DFT results

LDA gives triclinic ordered CuAlTe0.5Se0.5S in P1 a cell volume per atom of 20.3 Å³/atom. r2SCAN+SOC gives Pt3Pd2Cu in P-3m1 a cell volume per atom of 14.6 Å³/atom. PBEsol predicts that Ru2InSn in P4/mmm has a cell volume per atom of 16.1 Å³/atom. r2SCAN+D3(BJ) gives 2H-tungsten(IV) sulfide in No. 194 ((0001)-plane biaxial strain: +1.5%) a cell volume per atom of 18.4 Å³/atom. In experiments on unstrained WS2 (P63/mmc), the volume is 17.68 Å³/atom (diffraction). LDA gives Al$_{3}$P$_{2}$As in No. 119 ((110)-plane biaxial strain: +1%) a cell volume per atom of 21.0 Å³/atom. r2SCAN+rVV10 gives NiTa$_{7}$ in No. 123 a cell volume per atom of 16.9 Å³/atom. PET-OMat-S (machine-learned potential) gives SnZn$_{3}$Te$_{4}$ in No. 215 a cell volume per atom of 33.7 Å³/atom. HSE06 predicts that Ir$_{3}$Al$_{5}$ in No. 10 has a cell volume per atom of 15.7 Å³/atom. HSE06 gives Mo$_{2}$Ru$_{4}$AgAl in No. 166 a cell volume per atom of 14.2 Å³/atom. SevenNet-0 (machine-learned potential) gives La$_{3}$InS$_{6}$ in No. 146 a cell volume per atom of 27.8 Å³/atom. Experiment gives La3InS6 (P21212) a volume of 24.05 Å³/atom (diffraction). LDA predicts that HfZrAl in No. 194 has a cell volume per atom of 19.1 Å³/atom. BEEF-vdW predicts that antimony monohydride (SbH) in No. 39 (remark: doubtful: it relaxed to a cell whose proportions differ from the given one's by over 8%) has a cell volume per atom of 25.7 Å³/atom. r2SCAN+D3(BJ)-ATM gives Sc$_{3}$VO$_{4}$Br$_{4}$ in No. 42 (3 GPa) a cell volume per atom of 18.4 Å³/atom. PBEsol predicts that 2H-copper aluminum dioxide has a cell volume per atom of 9.9 Å³/atom. Experimentally, it has a volume of 9.99 Å³/atom (diffraction). PET-OMAD-S (machine-learned potential) gives B1 strontium monoxide (uniaxial strain ε = -0.5% along [110]) a cell volume per atom of 16.8 Å³/atom. When unstrained SrO (Fm-3m) is measured, the volume is 17.01 Å³/atom (diffraction). r2SCAN+D3(BJ) gives lanthanum(II) bromide (LaBr$_{2}$) in No. 160 a cell volume per atom of 33.8 Å³/atom. When LaBr2 (P63/mmc) is measured, the volume is 33.71 Å³/atom (diffraction). PBEsol predicts that Ag$_{4}$BC in No. 123 has a cell volume per atom of 14.1 Å³/atom. HSE06 gives Pd$_{3}$PtGe$_{4}$ in No. 6 a cell volume per atom of 16.1 Å³/atom. MACE-MPA-0 (machine-learned potential) predicts that CdZrSeO$_{6}$ in No. 149 has a cell volume per atom of 13.0 Å³/atom. LDA predicts that K4SiGeAs4 in I222 has a cell volume per atom of 28.2 Å³/atom. r2SCAN+rVV10+SOC predicts that AgCuSn$_{2}$ in No. 123 has a cell volume per atom of 19.7 Å³/atom. PET-OMat-S (machine-learned potential) gives Mg$_{6}$AuAg in No. 139 a cell volume per atom of 20.1 Å³/atom. PET-OMAD-S (machine-learned potential) gives Sn$_{3}$Ge$_{3}$S$_{4}$Te$_{2}$ in No. 8 a cell volume per atom of 24.1 Å³/atom. HSE06 gives Cs$_{3}$K$_{2}$AgSb$_{2}$ in No. 166 ((0001)-plane biaxial strain: -1.5%) a cell volume per atom of 41.4 Å³/atom. PBEsol predicts that YTiRuAg in P4mm has a cell volume per atom of 18.1 Å³/atom. PBEsol gives Au$_{2}$NiGa in No. 123 a cell volume per atom of 14.7 Å³/atom. PBEsol gives BeCd$_{3}$S$_{3}$Se in No. 156 (1 GPa) a cell volume per atom of 22.4 Å³/atom. HSE06 predicts that AgCu$_{8}$ in No. 139 ((001)-plane biaxial strain: +0.8%) has a cell volume per atom of 12.7 Å³/atom. HISS gives Sc2Rh6B in Fm-3m a cell volume per atom of 13.8 Å³/atom. HSE06 gives Pb2GeSi5 in P3m1 a cell volume per atom of 24.8 Å³/atom. HSE06 gives SrCaBr2 in R-3m (+1.5% uniaxial strain along [1-100]) a cell volume per atom of 44.3 Å³/atom. HSE06 predicts that monoclinic wolframite-type cupric tungstate (remark: not the ground state) has a cell volume per atom of 11.0 Å³/atom. When CuWO4 (P-1) is measured, the volume is 11.02 Å³/atom (diffraction).